DFT results

TiAl3-type Pd₃In, uniaxial strain ∥ [110]: +0.75% | r2SCAN (remark: without LO-TO splitting) | maximum zone-center phonon frequency (no LO-TO splitting) 198 cm⁻¹
K₂O (#62) | LDA | CBM effective mass 0.36 m_e
YHf₂N₃ (#164), uniaxial strain ∥ [0001]: +2% | r2SCAN | near-Fermi-level density of states (DOS, window half-width ≈ 0.2 eV) 0.250 states/eV per atom | strain energy per atom 5.722 meV per atom | uniaxial stress (tension positive) 7.336 GPa
Ge₃As₄ (#176) | rMGGAC | near-Fermi-level density of states (DOS, window half-width ≈ 0.4 eV) 0.189 states/eV per atom
ordered CsRb₀.₅K₀.₅S (#115) | SCAN+rVV10 | CBM effective mass 0.36 m_e
CuCrO₂ (#63), under an applied pressure of 4.5 GPa | r2SCAN | maximum phonon frequency at Γ (simulation cell) 764.4 cm⁻¹ | largest local spin magnetic moment μ_spin 2.528 μ_B [expt.: CuCrO2 (R-3m) at ambient pressure: ordered moment = 2.8 μB (single crystal, for Cr, 5 K, neutron diffraction)]
Sc₃CoPt₂ (#123) | SevenNet-0 (machine-learned potential) | shear modulus (VRH average) 14.21 GPa | Hill Young's modulus E_H 41.04 GPa | stiffness matrix element C11 131.9 GPa | stiffness matrix element C12 122.8 GPa | stiffness matrix element C13 114.3 GPa | stiffness matrix element C33 128.9 GPa
Zn₄InGaO₇ (#194), (112̄0) biaxial strain, ε = -3.6% | r2SCAN | lowest Γ-point phonon frequency excluding acoustic modes (imaginary reported as negative) 22.79 cm⁻¹ | average high-frequency dielectric constant 4.114 | orientationally averaged refractive index in the long-wavelength limit 2.028
HfZrRu2Sb2 (P-4m2), +2.4% uniaxial strain along [110], other dimensions held | PBEsol (remark: without LO-TO splitting) | maximum zone-center phonon frequency (no LO-TO splitting) 199 cm⁻¹
Al₃AsSb₂ (#156) | HSE06 | calculated energy gap 1.10 eV
Fr2MoAgCl6 (Fm-3m), on the lattice of Fr2MoAgBr6 | optPBE-vdW (remark: without LO-TO splitting) | maximum zone-center phonon frequency (no LO-TO splitting) 250 cm⁻¹
ordered In₀.₅Ga₀.₅Se (#156) | LDA | mean atomic volume 25.9 A^3/atom
Rb2AgAuTe2 (P-6m2), on the lattice of K2AgAuTe2 | MACE-MPA-0 (machine-learned potential) | lowest Γ-point phonon frequency excluding acoustic modes (imaginary reported as negative) 32.12 cm⁻¹
ZnO (#160) | PBEsol (remark: doubtful) | average high-frequency dielectric constant 5.390 | orientationally averaged refractive index in the long-wavelength limit 2.322 [expt.: ZnO (P63mc): refractive index = 2.02; ZnO (wurtzite, P63mc): electronic permittivity = 3.7 (298 K)]
Hf₂Mo (#63) | r2SCAN | longest Mo–neighbour distance in the first coordination sphere 2.989 angstrom
Rh₄Ni (#87), under an applied pressure of 10 GPa | HSE06 | mean atomic volume 12.5 A^3/atom
Cu4SO3 (I-42m) | r²SCAN+D4 | mean atomic volume 12.2 A^3/atom
Ca2Na2SeTeF2 (P4mm) | LDA | hole effective mass (harmonic mean over directions) 0.641 m_e
MgCuZn₂ (#139) | BEEF-vdW | lowest Γ-point phonon frequency excluding acoustic modes (imaginary reported as negative) 105.8 cm⁻¹
BaZnOS (#156) | r²SCAN+rVV10 | mean atomic volume 21.1 A^3/atom [expt.: BaZnOS (Cmcm): volume = 19.47 Å³/atom (240 K, diffraction)]
Zn₇S₂Se₃Te₂ (#160) | Stillinger-Weber (force field) | stiffness matrix element C44 28.50 GPa | Poisson's ratio (Hill) 0.322 | longitudinal acoustic velocity (polycrystalline average) 5.156 km s⁻¹ | polycrystalline transverse sound velocity 2.642 km s⁻¹ | θ_D from the mean sound velocity 306.4 K
WMoPtNi (#47) | LDA | mean atomic volume 13.7 A^3/atom
Nb₂Se₅ (#12) | HISS | calculated energy gap 0.00 eV
rock-salt CaO (Fm-3m), -1.6% uniaxial strain along [110] | PBEsol | lowest Γ-point phonon frequency excluding acoustic modes (imaginary reported as negative) 266.4 cm⁻¹ | average high-frequency dielectric constant 3.858 | orientationally averaged refractive index in the long-wavelength limit 1.964 [expt.: unstrained CaO (Fm-3m): electronic permittivity = 3.27, refractive index = 1.838 (free lime in clinker)]